DFT results

## Ag1 Al3 Ni2 (space group P3m1), Cu at the Ni position (6-fold site), 1 of 8 replaced
optB88-vdW results
near-Fermi-level density of states (DOS, window half-width ≈ 0.4 eV): 0.492 states/eV per atom

## Co1 Sn2 Zr6 (space group P6̄2m), neutral Co-on-Zr antisite (14-fold site), 27 atoms/cell
r2SCAN meta-GGA results
largest displacement magnitude among host-lattice atoms: 0.158 Å

## Al1 H6 Nd1 (space group R3̄m)
DFT (PBEsol) results
a: 6.262 Å
lattice constant c: 6.069 Å
calculated density: 4.285 g/cc
average nearest-neighbor distance: 1.803 Å
shortest nearest-neighbor distance: 1.731 Å
measured: a = 6.385, c = 6.174 Å (powder, diffraction refinement)

## Al1 B1 Ga1 P3 (space group P3m1), neutral P monovacancy (site 1 of 6), 48 atoms/cell
r2SCAN+D3(BJ)-ATM results
calculated gap between the highest occupied and lowest unoccupied levels: 0.076 eV

## Ba4 Bi1 Se2 (space group I4₁/amd), Zr at the Ba position, 1 of 16 replaced
WC results
near-Fermi-level density of states (DOS, window half-width ≈ 0.4 eV): 0.665 states/eV per atom

## F6 Mg1 Mn2 (space group R3̄), (0001) slab, film 10.1 angstroms in thickness
LDA+U results
electron affinity χ: 3.85 eV

## GaSiO3 (space group P-31m), (11-20) surface, 7.0 Å film
WC results
calculated electronic band gap: 3.19 eV

## BaPt3As (space group C2/c), Pd substituting for Pt (9-fold site), 1 in 18
r2SCAN meta-GGA results
near-Fermi-level density of states (DOS, window half-width ≈ 0.4 eV): 0.441 states/eV per atom

## Ag1 Au5 Pd6 (space group P2/m), (001) slab, film 6.9 angstroms in thickness
HSE06 hybrid DFT results
vacuum work function: 5.29 eV

## C8 Si5 Ta3 (space group Pm), Sb at the Si position (site 4 of 5), 1 of 10 replaced
DFT (PBEsol) results
ΔE_sub: 2.04 eV

## As2 La3 P1 (space group Immm), (001) slab, film 6.4 angstroms in thickness
SevenNet-l3i5 (machine-learned potential) results
γ_surf: 1.05 J m-2

## Mo3Zn (space group Pm-3n), Al substituting for Zn, 1 in 8
r2SCAN+SOC results
near-Fermi-level density of states (DOS, window half-width ≈ 0.4 eV): 0.619 states/eV per atom

## hexagonal InGaO₃ (space group P6₃/mmc), Te at the In position, 1 of 6 replaced
HSE06 hybrid DFT results
calculated max. energy gap near EF: 2.044 eV
calculated gap between the highest occupied and lowest unoccupied levels: 0.000 eV
measured: undoped InGaO3 (β-Ga2O3 type, C2/m): band gap = 3.3 eV (approximate)

## In1 O8 Sc1 W2 (space group P3̄m1)
CAM-B3LYP+SOC results
bulk elastic modulus: 30 GPa

## Bi1 F6 Fr2 Rb1 (space group Fm3̄m), neutral Rb-on-Fr antisite, relative to the pure elements, supercell of 40 atoms
DFT (PBEsol) results
remark: doubtful: the cell's symmetry or starting geometry may have kept it from a lower structure
E_f: 0.15 eV

## Pt1 S2 Sn1 Te2 (space group Imm2)
r2SCAN meta-GGA results
calculated electronic band gap: 0.00 eV

## Ca1 Co1 La2 O6 (space group R3̄), neutral La monovacancy, 30 atoms/cell
DFT (PBEsol) results
near-Fermi-level density of states (DOS, window half-width ≈ 0.4 eV): 0.443 states/eV per atom
spin polarization P close to the Fermi level: -90.28 %
total spin magnetic moment of the cell: 6 μ_B
maximum site-projected spin moment: 1.331 μ_B

## Mo2 V5 (space group C2/m)
DFT (PBEsol) results
near-Fermi-level density of states (DOS, window half-width ≈ 0.2 eV): 1.220 states/eV per atom
isotropic shear modulus μ (Hill approximation): 49.27 GPa
Hill Young's modulus EH: 137.5 GPa
νH: 0.396
isotropic aggregate VP: 6.047 km s⁻¹
shear sound speed (polycrystalline): 2.513 km s⁻¹

## Al4 Ta1 Ti3 (space group C2/m), Zn at the Al position (site 1 of 2), 1 of 16 replaced
r2SCAN meta-GGA results
ΔE_sub: 0.50 eV

## Pb5 Sn3 Te8 (space group Cmmm), Na at the Pb position (site 3 of 3), 1 of 10 replaced
r2SCAN meta-GGA results
remark: doubtful: the cells may differ in a second way, such as a distortion that only some of them made, so their differences needn't come from the stated change
ΔE_sub: -0.79 eV

## Fe1 Ir2 Ni8 (space group C2/m), (110) slab, film 3.4 angstroms in thickness
MACE-MPA-0 (machine-learned potential) results
γ_surf: 2.41 J m-2

## Ba4PbAt4 (space group C2/m), (001) surface, 10.6 Å film
r2SCAN meta-GGA results
electron affinity χ: 2.60 eV

## Al3 Ge2 Mn1 Y3 (space group P6̄2m)
SOGGA results
remark: not the ground state
near-Fermi-level density of states (DOS, window half-width ≈ 0.4 eV): 0.526 states/eV per atom
spin polarization P close to the Fermi level: -43.23 %
maximum site-projected spin moment: 2.136 μ_B

## Ge2 Ru3 Sc3 Si1 (space group P6̄2m), neutral Sc monovacancy, 27 atoms/cell
HSEsol results
near-Fermi-level density of states (DOS, window half-width ≈ 0.4 eV): 0.358 states/eV per atom

## GaO (space group Imm2), (110) surface, 11.5 Å film
SG4 results
remark: doubtful: it includes the strain energy of another functional's geometry
γ_surf: 1.90 J m-2

## Mo2Pd3 (space group I4/mmm)
DFT (PBEsol) results
near-Fermi-level density of states (DOS, window half-width ≈ 0.2 eV): 0.889 states/eV per atom
isotropic shear modulus μ (Hill approximation): 106.3 GPa
Hill Young's modulus EH: 278.0 GPa
elastic stiffness c11: 432.2 GPa
elastic stiffness c12: 100.5 GPa
elastic stiffness c13: 189.2 GPa

## Bi1 Sn2 Sr2 (space group Cmmm)
r2SCAN meta-GGA results
E_form: -0.70 eV atom⁻¹

## In3 Ru1 Y2 (space group P6₃/mmc), (101̄0) slab, film 5.0 angstroms in thickness
HSE06 hybrid DFT results
remark: doubtful: it includes the strain energy of another functional's geometry
γ_surf: 1.09 J m-2

## O1 Zr4 (space group R3̄), C at the O position (site 1 of 2), 1 of 6 replaced
vdW-DF2 results
near-Fermi-level density of states (DOS, window half-width ≈ 0.4 eV): 0.795 states/eV per atom

## strontium tellurate (space group Pbcn), (001) slab, film 7.6 angstroms in thickness
HISS results
remark: doubtful: it includes the strain energy of another functional's geometry
γ_surf: 0.93 J m-2

## Ra2AuO3 (space group Immm), (001) surface, 6.7 Å film
r2SCAN meta-GGA results
near-Fermi-level density of states (DOS, window half-width ≈ 0.2 eV): 0.067 states/eV per atom

## zinc tantalate (space group P4₂/mnm), C at the O position (site 1 of 2), 4.17% C doping
r2SCAN meta-GGA results
total spin magnetic moment of the cell: 2 μ_B